Simulation summary

According to MACE-MPA-0 (machine-learned potential), TiNbN2 (P321) has an elastic stiffness constant C<sub>44</sub> of 94.17 GPa. At the GGA-PBE level, fcc platinum shows an elastic stiffness constant C<sub>44</sub> of 64.45 GPa. Experiment gives it a C44 of 73.4 GPa (single crystal, 300 K, inelastic X-ray scattering). According to MACE-MPA-0 (machine-learned potential), ZrSnTe (P4/nmm) (on the lattice of ZrGeTe) has an elastic stiffness constant C<sub>44</sub> of 80.89 GPa, a Poisson's ratio (Voigt–Reuss–Hill average) of 0.287, a v<sub>L</sub> (polycrystal) of 5.697 km/s, a speed of sound (shear waves, polycrystal) of 3.113 km/s and a Debye temperature from elastic wave velocities of 371.1 K. According to PET-MAD-S 1.6 (machine-learned potential), SnSiC2 (P3m1) (P3m1 order with 38% unlike pairs) has an elastic stiffness constant C<sub>44</sub> of 101.2 GPa, a highest phonon frequency at q = 0 for the cell used in the calculation of 907.5 cm⁻¹ and a relative energy taking the P3m1 atomic ordering with 25% unlike-species pairs as zero of -6.312 meV per atom. At the rigid-ion Morse (force field) level, alpha-quartz SiO2 (P3121) shows an elastic stiffness constant C<sub>44</sub> of 49.43 GPa, a Poisson's ratio (Voigt–Reuss–Hill average) of 0.105, a v<sub>L</sub> (polycrystal) of 5.936 km/s, a speed of sound (shear waves, polycrystal) of 3.943 km/s and a Debye temperature from elastic wave velocities of 550.7 K. In the lab, it shows a C44 of 58.26 GPa (α-quartz), a Poisson's ratio of 0.084 (single crystal, Hill average of measured single-crystal constants), a longitudinal speed of sound of 5970 m/s (quartz, mean over crystal orientations), a transverse speed of sound of 4.09 km/s (295 K, Voigt-Reuss-Hill average of measured elastic constants) and a Debye temperature of 586 K (quartz, single crystal). At the SevenNet-0 (machine-learned potential) level, ordered Ba<sub>0.5</sub>Ca<sub>0.5</sub>SnO<sub>3</sub> (#123) shows an elastic stiffness constant C<sub>44</sub> of 59.43 GPa, a Poisson's ratio (Voigt–Reuss–Hill average) of 0.275, a v<sub>L</sub> (polycrystal) of 6.234 km/s, a speed of sound (shear waves, polycrystal) of 3.471 km/s and a Debye temperature from elastic wave velocities of 476.9 K. According to MACE-MPA-0 (machine-learned potential), CeTiO2S (P4/mmm) has an elastic stiffness constant C<sub>44</sub> of 18.14 GPa and a Poisson's ratio (Voigt–Reuss–Hill average) of 0.360. According to MACE-MPA-0 (machine-learned potential), Ga<sub>2</sub>AsBi (#156) has an elastic stiffness constant C<sub>44</sub> of 15.66 GPa, a Poisson's ratio (Voigt–Reuss–Hill average) of 0.325, a v<sub>L</sub> (polycrystal) of 3.247 km/s, a speed of sound (shear waves, polycrystal) of 1.652 km/s and a Debye temperature from elastic wave velocities of 180.2 K. At the PET-OMat-S (machine-learned potential) level, SrHfZn<sub>6</sub>Ge<sub>3</sub> (#174) shows an elastic stiffness constant C<sub>44</sub> of 34.84 GPa. According to PET-OMat-S (machine-learned potential), α-germanium telluride (#160) has an elastic stiffness constant C<sub>44</sub> of 23.72 GPa, a Poisson's ratio (Voigt–Reuss–Hill average) of 0.228, a v<sub>L</sub> (polycrystal) of 3.071 km/s, a speed of sound (shear waves, polycrystal) of 1.822 km/s and a Debye temperature from elastic wave velocities of 197.0 K. When it is measured, the Poisson's ratio is 0.27 (resonant ultrasound spectroscopy at room temperature), the longitudinal speed of sound is 3.3 km/s (polycrystal, resonant ultrasound spectroscopy), the transverse speed of sound is 1.8 km/s (polycrystal, resonant ultrasound spectroscopy) and the Debye temperature is 205 K (trigonal, distorted NaCl, calorimetric, 3-D Debye fit to heat capacity, 50 K to room temperature). At the SevenNet-l3i5 (machine-learned potential) level, CoNiCu<sub>2</sub> (#99) shows an elastic stiffness constant C<sub>44</sub> of 102.3 GPa, a Poisson's ratio (Voigt–Reuss–Hill average) of 0.341, a v<sub>L</sub> (polycrystal) of 5.724 km/s, a speed of sound (shear waves, polycrystal) of 2.813 km/s and a Debye temperature from elastic wave velocities of 418.9 K. According to DFT-LDA, face-centered cubic palladium has an elastic stiffness constant C<sub>44</sub> of 90.80 GPa, a Poisson's ratio (Voigt–Reuss–Hill average) of 0.378, a v<sub>L</sub> (polycrystal) of 5.004 km/s, a speed of sound (shear waves, polycrystal) of 2.214 km/s and a Debye temperature from elastic wave velocities of 307.2 K. As measured, it has a C44 of 71.73 GPa (single crystal, 300 K), a Poisson's ratio of 0.39 (296 K, annealed), a longitudinal speed of sound of 4540 m/s (fcc, 293 K), a transverse speed of sound of 1.958 km/s (298 K, quasi-isotropic) and a Debye temperature of 275 K (fcc, calorimetric, approximate). According to PET-OMat-S (machine-learned potential), Mn<sub>2</sub>Fe<sub>2</sub>CoNi<sub>3</sub> (#99) has an elastic stiffness constant C<sub>44</sub> of 127.5 GPa, a Poisson's ratio (Voigt–Reuss–Hill average) of 0.212, a v<sub>L</sub> (polycrystal) of 5.214 km/s, a speed of sound (shear waves, polycrystal) of 3.153 km/s and a Debye temperature from elastic wave velocities of 464.9 K. At the PBE+D3(BJ) level, B2 AgCd shows an elastic stiffness constant C<sub>44</sub> of 59.80 GPa and a Poisson's ratio (Voigt–Reuss–Hill average) of 0.391. At the MACE-MPA-0 (machine-learned potential) level, Ir<sub>6</sub>PtNi (#187) shows an elastic stiffness constant C<sub>44</sub> of 86.72 GPa, a Poisson's ratio (Voigt–Reuss–Hill average) of 0.337, a v<sub>L</sub> (polycrystal) of 4.866 km/s, a speed of sound (shear waves, polycrystal) of 2.413 km/s and a Debye temperature from elastic wave velocities of 332.3 K. According to PET-MAD-S 1.6 (machine-learned potential), LaLiGa3 (I-4m2) has an elastic stiffness constant C<sub>44</sub> of 45.32 GPa, a Poisson's ratio (Voigt–Reuss–Hill average) of 0.241, a v<sub>L</sub> (polycrystal) of 4.416 km/s, a speed of sound (shear waves, polycrystal) of 2.580 km/s and a Debye temperature from elastic wave velocities of 314.9 K. According to MACE-MPA-0 (machine-learned potential), ordered HgS<sub>0.5</sub>Te<sub>0.5</sub> (#160) has an elastic stiffness constant C<sub>44</sub> of 11.66 GPa, a Poisson's ratio (Voigt–Reuss–Hill average) of 0.348, a v<sub>L</sub> (polycrystal) of 2.784 km/s, a speed of sound (shear waves, polycrystal) of 1.345 km/s and a Debye temperature from elastic wave velocities of 141.5 K. According to GGA-PBEsol, CdHgSe2 (P-4m2) has an elastic stiffness constant C<sub>44</sub> of 21.85 GPa, a Poisson's ratio (Voigt–Reuss–Hill average) of 0.371, a v<sub>L</sub> (polycrystal) of 3.229 km/s, a speed of sound (shear waves, polycrystal) of 1.462 km/s and a Debye temperature from elastic wave velocities of 160.6 K. According to SevenNet-0 (machine-learned potential), PdAl (#166) has an elastic stiffness constant C<sub>44</sub> of 45.23 GPa, a Poisson's ratio (Voigt–Reuss–Hill average) of 0.396, a v<sub>L</sub> (polycrystal) of 5.341 km/s, a speed of sound (shear waves, polycrystal) of 2.213 km/s and a Debye temperature from elastic wave velocities of 300.3 K. At the SevenNet-0 (machine-learned potential) level, CdTiO2S (P4/mmm) shows an elastic stiffness constant C<sub>44</sub> of 41.34 GPa, a Poisson's ratio (Voigt–Reuss–Hill average) of 0.283, a v<sub>L</sub> (polycrystal) of 6.960 km/s, a speed of sound (shear waves, polycrystal) of 3.827 km/s and a Debye temperature from elastic wave velocities of 517.8 K. At the PET-MAD-S 1.6+D3(BJ) (machine-learned potential) level, Rb<sub>2</sub>CaZnF<sub>6</sub> (#123) shows an elastic stiffness constant C<sub>44</sub> of 26.11 GPa. At the GGA-PBEsol level, W (tungsten) (#229) shows an elastic stiffness constant C<sub>44</sub> of 151.4 GPa, a Poisson's ratio (Voigt–Reuss–Hill average) of 0.292, a v<sub>L</sub> (polycrystal) of 5.250 km/s, a speed of sound (shear waves, polycrystal) of 2.846 km/s and a Debye temperature from elastic wave velocities of 377.4 K. Experimentally, W (Im-3m) has a C44 of 157 GPa (bcc, single crystal), a Poisson's ratio of 0.28 (polycrystal, 295 K), a longitudinal speed of sound of 5.22 km/s (ultrasonic), a transverse speed of sound of 2887 m/s, or 2.887 km/s (293 K) and a Debye temperature of 400 K (compiled low-temperature limit). According to PET-OMat-S (machine-learned potential), Mn<sub>3</sub>Co<sub>3</sub>Ga<sub>2</sub> (#115) has an elastic stiffness constant C<sub>44</sub> of 93.83 GPa. At the GFN1-xTB (tight binding) level, ordered Ge<sub>0.7</sub>Si<sub>0.3</sub> (#160) shows an elastic stiffness constant C<sub>44</sub> of 33.62 GPa, a Poisson's ratio (Voigt–Reuss–Hill average) of 0.283, an empirically predicted hardness H<sub>V</sub> of 5.624 GPa, a v<sub>L</sub> (polycrystal) of 5.431 km/s, a speed of sound (shear waves, polycrystal) of 2.990 km/s and a Debye temperature from elastic wave velocities of 345.8 K.